Task: estimate the r2SCAN result for NbMo3O11 (Cm, No. 8).
Answer: theoretical band gap 0.00 eV

Task: estimate the PBE result for YHTe (P6_3/mmc, No. 194).
Answer: theoretical band gap 1.68 eV

Task: estimate the r2SCAN result for RbKFe4O8 (R3).
Answer: largest atomic moment 3.70 μB, magnetisation 0.11 T, size of the spin polarisation at Fermi level 100 % and lead of parallel spins over the best other order -256 meV per magnetic atom

Task: estimate the r2SCAN+U+rVV10 fit to orders result for RbCrCl3 (Cmcm, No. 63) (transition: Néel).
Answer: Curie-Weiss temperature by the fit to orders -267 K

Task: estimate the HSE06 result for Ag2HgO2 (C2/m).
Answer: theoretical least direct gap 1.52 eV

Q: What does PBE give for YRu3B2 (P6/mmm, No. 191)?
A: The formation energy is -0.46 eV/atom.

Task: estimate the PBE result for Ta5Te4S4 (F-43m, No. 216).
Answer: density 7.56 g/cm³, energy above competing phases 235 meV/atom, cohesive energy 5.29 eV/atom and states at Fermi level 1.10 per eV per atom

Task: estimate the PBEsol+DMFT at 600 K with U = 6.8 eV and no U on the anions, paramagnetic result for MnSi(BO3)2 (R-3, No. 148) (u: 6.8, double counting: following, kelvin: 600).
Answer: paramagnet's gap by DMFT 4.9 eV, paramagnet's largest lasting local moment along one axis by DMFT 4.8 μB and largest instantaneous local moment along one axis by DMFT 4.86 μB

Task: estimate the r2SCAN result for Be2ScF7 (C2, No. 5).
Answer: net magnetic moment 0.00 μB/atom

Task: estimate the r2SCAN result for CrNiRh (Cmmm, No. 65).
Answer: largest atomic moment 2.71 μB, magnetisation 0.00 T, size of the spin polarisation at Fermi level 0.0 % and lead of parallel spins over the best other order -67 meV per magnetic atom

Task: estimate the r2SCAN result for LaPtSn (P-6m2, No. 187).
Answer: net magnetic moment 0.00 μB/atom

Q: What does PBE give for CuVI3 (R-3c)?
A: The formation energy is -0.23 eV/atom.

Q: What does PBE give for Na2CrF4 (P21/c)?
A: The formation energy is -2.53 eV/atom.

Q: What does a fit to the RPA's screening (on r2SCAN's bands) give for ZnAl2S4 (P3m1, No. 156)?
A: The inverse range of the screening is 1.26 Å⁻¹.

Q: What does r2SCAN+U give for Ac2CoMnO6 (P4/mmm, No. 123)?
A: The formation energy is -2.81 eV/atom.

Task: estimate the HSE06 result for Cd2OS (I-42d, No. 122).
Answer: net magnetic moment 0.00 μB/atom

Q: What does PBE give for Cs4BaMnTe4 (I-4, No. 82)?
A: The theoretical least direct gap is 1.80 eV.

Task: estimate the r2SCAN result for Sc2Al (P-62c, No. 190).
Answer: density 2.97 g/cm³, energy above competing phases 44 meV/atom, cohesive energy 4.21 eV/atom and states at Fermi level 0.60 per eV per atom

Q: What does HSE06 give for Ag5F3 (R32, No. 155)?
A: The theoretical band gap is 2.13 eV.

Task: estimate the r2SCAN result for Ag2TeI6 (Cc, No. 9).
Answer: volume 39.6 Å³/atom

Task: estimate the HSEsol result for Cs2PdBr5 (P4/mmm).
Answer: volume 36.9 Å³/atom

Task: estimate the r2SCAN result for IrCuBe2 (Fm-3m, No. 225).
Answer: volume 10.2 Å³/atom

Q: What does r2SCAN give for Li7GdAg2 (C2/m, No. 12)?
A: The density is 3.52 g/cm³, the energy above competing phases is 36 meV/atom, the cohesive energy is 2.14 eV/atom and the states at Fermi level is 0.47 per eV per atom.

Q: What does r2SCAN+U give for VMo(BO3)2 (R-3, No. 148)?
A: The density is 4.59 g/cm³ and the energy above competing phases is -1 meV/atom.

Task: estimate the r2SCAN result for EuAlSi (P63/mmc).
Answer: net magnetic moment 0.00 μB/atom

Q: What does PBEsol give for CoRh (Pmmn, No. 59)?
A: The density is 11.01 g/cm³ and the states at Fermi level is 1.30 per eV per atom.

Q: What does PBE give for Cr6GeSe (Pm-3, No. 200)?
A: The bulk modulus is 224 GPa.

Q: What does G₀W₀@HSE06 give for NaNiF2 (P4/mmm, No. 123) (start: HSE06)?
A: The band gap by G0W0 from HSE06 is 2.92 eV, the least direct gap within one spin by G0W0 from HSE06 is 3.16 eV, the splitting of the conduction edge between the spins by G0W0 from HSE06 is 0.00 eV and the splitting of the valence edge between the spins by G0W0 from HSE06 is 0.00 eV.

Q: What does r2SCAN give for salesite (Cu(IO3)(OH))?
A: The net magnetic moment is 0.00 μB/atom.

Experimentally, Li2MnO3 (C2/m) has a volume of 8.24 Å³/atom (diffraction).
Q: What does r2SCAN+U give for layered Li2MnO3 (C2/m, No. 12)?
A: The volume is 8.2 Å³/atom.

Q: What does r2SCAN give for ScCoSn (I4/mmm, No. 139) (remark: the magnetic order is undecided)?
A: The net magnetic moment is 0.00 μB/atom.

Q: What does r2SCAN+rVV10 give for TiFe2C (P4/nmm)?
A: The density is 6.38 g/cm³, the energy above competing phases is 100 meV/atom, the cohesive energy is 6.03 eV/atom and the states at Fermi level is 0.55 per eV per atom.